DFT results

Compound	Symmetry	System	Theory	Remark	Result	measured
ZnRh2O4	Fd-3m	-	SevenNet-l3i5 (machine-learned potential)	-	average volume per atom 12 A^3/atom	volume 11.12 Å³/atom (diffraction)
VNiSi	F-43m, No. 216	-	optB86b-vdW	-	highest spin moment of any atom 0.779 Bohr magnetons	-
zinc blende InN (110) surface	-	10.6 Å thick	PBE	-	calculated smallest direct gap 0.462 eV	bulk InN (zincblende, F-43m): band gap 0.61 eV (direct)
In3GaSe3S	P3m1	I substituting for Se (site 1 of 3), 1 in 12	PBE+D3(BJ)	doubtful	substitutional energy 0.8 eV	-
3C-Ag	-	substitutional palladium atom (PdAg), x_Pd = 3.7%	optB88-vdW	doubtful	density of states within about 0.4 eV of the Fermi energy 0.328 states/eV per atom	-
CO2 (0001) surface	P3221, No. 154	7.7 Å thick	PBEsol	-	mean nearest-neighbor separation 1.334 angstrom; slab thickness d between the centres of the outermost atoms 7.611 angstrom; minimum nearest-neighbour distance 1.189 angstrom	-
Hf2TaTiSi8	Pm	-	LDA	-	density of states within about 0.4 eV of the Fermi energy 0.343 states/eV per atom	-
Sn2SSe3	Cm, No. 8	isolated sheet, 3-layer-thick film	HSE06@PBE	doubtful	CBM depth below vacuum 5.0 eV	-
B1 NaI (110) surface	-	11.3 Å thick	PBEsol	-	E_surf 0.2 J m-2	-
NiAs	-	thin (10-10)-oriented layer, approximately 9 Å thick, with Bi on the outermost As sites	LDA	-	calculated band gap 0.0 eV	-
B4PN3	P-43m, No. 215	-	PBEsol	-	average volume per atom 7 A^3/atom	-
Ge3Si3N8	P-6	S substituting for N (next to 3 Ge), 1 in 16	PBEsol	-	unit cell dimension a 8.013 angstrom; length of lattice vector c 3.037 angstrom; mean distance between the dopant and its 3 nearest neighbours 2.259 angstrom; volume change per atom 4.889 %	-
Pd4S	P-421c	neutral Pd-on-S antisite, 40-atom cell	PBEsol	-	mean outward NN displacement Δr around the defect 0.163 angstrom; maximum host-atom displacement 0.194 angstrom	-
Pb4MoWO10	Cm	-	PBEsol	doubtful: it includes the strain energy of another functional's geometry	formation energy referenced to the C2/m phases of Pb2MoO5 and Pb2WO5 0.083 meV atom⁻¹	-
InGa5Te6	Cm, No. 8	isolated sheet, 2-layer-thick film	PET-OMat-S+D3(BJ) (machine-learned potential)	-	cleavage energy E_cl 0.3 J m-2	-
In2TeSe	P63mc, No. 186	-	r²SCAN+D3(BJ)	-	unit cell dimension a 4.171 angstrom; length of lattice vector c 17.52 angstrom	-
Ti2Nb5	C2/m, No. 12	-	PBE	-	minimum nearest-neighbour distance 2.783 angstrom	-
Pb2SnS2Te	I4mm, No. 107	-	PET-OMat-S (machine-learned potential)	-	average volume per atom 31 A^3/atom	-
Li3Ag	P63/mmc, No. 194	-	PBEsol	-	unit cell dimension a 5.700 angstrom; length of lattice vector c 4.641 angstrom	-
Sn3PbSeS3	P4/mmm, No. 123	-	PBE	-	average volume per atom 26 A^3/atom	-
CrPtTe2	P-3m1	(11-20) surface, 4.2 Å film	PBEsol	-	E_surf 0.3 J m-2	-
hexagonal La2O3 (0001) surface	-	6.2 Å thick	PBE+D4	-	calculated band gap 3.8 eV	bulk La2O3 (P-3m1): band gap 6.0 eV (indirect, approximate)
C54-TiSi2 (001) surface	-	8.6 Å thick	LDA	-	vacuum work function 3.9 eV	TiSi2 (Fddd): work function 4 eV (approximate mid-value of reported values)
NiSnAs2 (11-20) surface	R3m, No. 160	8.0 Å thick	PBE	-	mean nearest-neighbor separation 2.457 angstrom; slab thickness d between the centres of the outermost atoms 5.846 angstrom; minimum nearest-neighbour distance 2.304 angstrom	-
K3AuGe4 (100) surface	Pmmn, No. 59	13.1 Å thick	PBEsol	-	mean nearest-neighbor separation 2.787 angstrom; slab thickness d between the centres of the outermost atoms 12.22 angstrom; minimum nearest-neighbour distance 2.537 angstrom	-
MoSe2	-	vanadium substitutional on molybdenum in a sheet, x_V = 25%	PBE	-	vacuum work function 5.4 eV	-
YBiSSe2	R3m, No. 160	-	PET-OMat-S+D3(BJ) (machine-learned potential)	-	modulus of rigidity (Hill average) 17.43 GPa; Young's modulus E in the Hill approximation 43.93 GPa; elastic constant C11 74.74 GPa; elastic constant C12 22.20 GPa; elastic constant C13 17.57 GPa; elastic constant C33 33.32 GPa	-
SnPtS2Se2	P2/m, No. 10	isolated sheet, 1-layer-thick film	rev-vdW-DF2	-	E_form -0.3 eV per atom	-
fcc Au (111) surface	-	18.8 Å thick	PBE	-	calculated band gap 0.0 eV	bulk Au (Fm-3m): band gap 0 eV (a metal, no gap)
WAl5	P6322	-	PBEsol	-	density of states within about 0.4 eV of the Fermi energy 0.187 states/eV per atom	-
MgZnSe2	R3m, No. 160	phosphorus substitutional on selenium (PSe) (next to 3 Mg and 1 Zn), 1 out of 14	LDA	-	unit cell dimension a 4.019 angstrom; length of lattice vector c 20.06 angstrom; mean distance between the dopant and its 4 nearest neighbours 2.410 angstrom; volume change per atom -0.470 %	-
GeSiN2O	P21	(001) surface, 19.2 Å film	r²SCAN+D3(BJ)-ATM	-	E_surf 1.8 J m-2	-